With DFT-r2SCAN, we obtain for KNaLaAgB2O6 [P2_1/c] a shear modulus of elasticity of 27 GPa and an elastic modulus (E) of 71 GPa. With r2SCAN+U, we obtain for CaMnAlF7 [P2/m] a shear modulus of elasticity of 35 GPa and an elastic modulus (E) of 90 GPa. Calculations on SiSe2 [I-42d] with r2SCAN+rVV10 yield a shear modulus of elasticity of 18 GPa and an elastic modulus (E) of 45 GPa. With DFT-r2SCAN, we obtain for Th3Y5B20 [P1] a shear modulus of elasticity of 111 GPa and an elastic modulus (E) of 264 GPa. Calculations on VO [Cmcm] with r2SCAN+U yield a shear modulus of elasticity of 107 GPa and an elastic modulus (E) of 269 GPa. With r2SCAN+rVV10, we obtain for Sr2Pr3As4Br [P63/mmc] a shear modulus of elasticity of 32 GPa and an elastic modulus (E) of 80 GPa. Calculations on Bi2CdPt2Th [I-42d] with r2SCAN+rVV10 yield a shear modulus of elasticity of 30 GPa and an elastic modulus (E) of 83 GPa. Calculations on Al2ZnBa3Si3 [P-62m] with r2SCAN+rVV10 yield a shear modulus of elasticity of 41 GPa and an elastic modulus (E) of 98 GPa. With DFT-r2SCAN, we obtain for SnCo2Hf2Sb [P-4m2] a shear modulus of elasticity of 64 GPa and an elastic modulus (E) of 166 GPa. Calculations on AlHg2AgTe4 [Pc] with r2SCAN+rVV10 yield a shear modulus of elasticity of 15 GPa and an elastic modulus (E) of 39 GPa. Calculations on Be2ZnTe3 [I-4m2] with DFT-r2SCAN yield a shear modulus of elasticity of 35 GPa and an elastic modulus (E) of 87 GPa. With r2SCAN+rVV10, we obtain for ordered WTe0.5S1.5 [R3m] a shear modulus of elasticity of 35 GPa and an elastic modulus (E) of 85 GPa. Calculations on Co5Si9P [R3m] with DFT-r2SCAN yield a shear modulus of elasticity of 70 GPa and an elastic modulus (E) of 186 GPa. With DFT-r2SCAN, we obtain for AcCrO3 [Pm-3m] a shear modulus of elasticity of 120 GPa and an elastic modulus (E) of 299 GPa. Calculations on ordered K1.5Na1.5ScIn2O6 [C2/m] with DFT-r2SCAN yield a shear modulus of elasticity of 61 GPa and an elastic modulus (E) of 154 GPa. Calculations on In4Se3 [Pnnm] with DFT-r2SCAN yield a shear modulus of elasticity of 16 GPa and an elastic modulus (E) of 41 GPa. Experiment gives it a Young's modulus of 47 GPa (ultrasonic pulse-echo).